Calculated properties

At the BLYP level, LaOs<sub>2</sub>Si<sub>2</sub> (I4/mmm) shows a density of states N(E) averaged over approximately E<sub>F</sub> ± 0.2 eV of 0.462 states/eV per atom.
At the PBE+D3(BJ) level, GeMgO<sub>2</sub> (P2<sub>1</sub>/m) shows a harmonic mean of the directional hole effective masses of 0.977 mₑ.
At the PBE+D3(BJ) level, ordered InTe<sub>0.5</sub>Se<sub>0.5</sub> (R3m) shows a mean atomic volume of 32 Å³/atom.
In experiments on Bi2Ca (Cmcm), a = 4.697, b = 17.069, c = 4.613 Å (diffraction, on the paper's own axes). At the DFT-r2SCAN level, Bi<sub>2</sub>Ca (Cmcm) shows an a-axis length of 4.778 Å, a cell length b of 17.34 Å, a lattice constant c of 4.530 Å, a theoretical density of 8.108 g/cm³, a ⟨d<sub>NN</sub>⟩ of 3.272 Å and a minimum interatomic distance of 3.155 Å.
According to DFT-PBE, the (11-20) surface of rhombohedral LaGaO3 (R-3c) (8.4 Å film) has an EA of 3.5 eV.
According to DFT (LDA), delafossite CoO<sub>2</sub>Pt has a mean atomic volume of 10 Å³/atom.
At the DFT-PBEsol level, AsIn<sub>3</sub>PSb (Cm) shows an a-axis length of 14.45 Å, a cell length b of 4.355 Å and a lattice constant c of 6.156 Å.
According to revPBE, a film with its surfaces parallel to the (11-20) planes of CSi<sub>3</sub> (around 8 Å in thickness) has a vacuum work function of 4.5 eV.
According to DFT-PBEsol, the CuF<sub>4</sub>Na<sub>2</sub> (010) surface (P2<sub>1</sub>/c) (film thickness 13.8 Å) has a surface formation energy of 0.5 J/m^2.
According to vdW-DF-cx, N<sub>6</sub>Nb<sub>2</sub>Ta<sub>3</sub>V (P321) (remark: doubtful: it includes the strain energy of another functional's geometry) has a TaNbN<sub>2</sub>–TaVN<sub>2</sub> mixing energy (P321 endmembers as reference) of 1.292 meV per atom.
At the r2SCAN+rVV10 level, TiNbC2 (R-3m) shows a density of states N(E) averaged over approximately E<sub>F</sub> ± 0.4 eV of 0.301 states/eV per atom.
At the PET-MAD-S 1.6 (machine-learned potential) level, a phosphorus dopant on a silicon site (P<sub>Si</sub>) (site 1 of 10) in GeSi<sub>5</sub> (Cm) (1 out of 30) shows a substitutional energy of -0.2 eV.
At the PET-MAD-S 1.6+D3(BJ) (machine-learned potential) level, PtS<sub>2</sub>Se<sub>2</sub>Sn (C2/m) shows a formation energy from the elements of -0.5 eV per atom.
At the MACE-MPA-0 (machine-learned potential) level, LiS (lithium persulfide) (P6<sub>3</sub>/mmc) shows a mean atomic volume of 16 Å³/atom.
According to PBE+D3(BJ), a 2D sheet of ordered HfSe<sub>1.5</sub>S<sub>1.5</sub> (Pm) (1L) (remark: doubtful) has an EA of 5.4 eV.
According to PET-OMat-S (machine-learned potential), ordered MgSi<sub>0.5</sub>Ge<sub>0.5</sub>P<sub>2</sub> (I-4) has a bulk modulus K of 67 GPa.